We ran r²SCAN on hexagonal iron lead antimonide (Fe$_{3}$PbSb$_{2}$) (P$\bar{6}$m2, No. 187) and found that its magnetic moment per atom is 1.43 Bohr magnetons per atom.
When unstrained IrO2 (P42/mnm) is measured, the volume is 10.68 Å³/atom (diffraction). We ran SevenNet-0 (machine-learned potential) on IrO2 (P42/mnm) (+2% uniaxial strain along [110]) and found that its average volume per atom is 11.1 Å^3/atom.
When orthorhombic LiSi$_{2}$As$_{3}$ (Imm2, No. 44) (at the lattice parameters of LiSi$_{2}$P$_{3}$) is calculated with HSE06, the calculated E$_{g}$^dir is 0.543 eV.
Experimentally, unstrained Sr2Cr3As2O2 (I4/mmm) has an ordered moment of 2.19 μB (for Cr, 4 K, neutron powder diffraction). When tetragonal Sr$_{2}$Cr$_{3}$As$_{2}$O$_{2}$ (I$\bar{4}$m2, No. 119) ((001) biaxial strain, ε = -2%) is calculated with r²SCAN, the density of states within about 0.2 eV of the Fermi energy is 0.364 states/eV per atom, the spin polarization around the Fermi energy is 24.63 %, the maximum site-projected spin moment is 3.251 μB, the strain energy is 8.699 meV atom⁻¹ and the average in-plane normal stress (+ tensile, − compressive) is -4.039 GPa.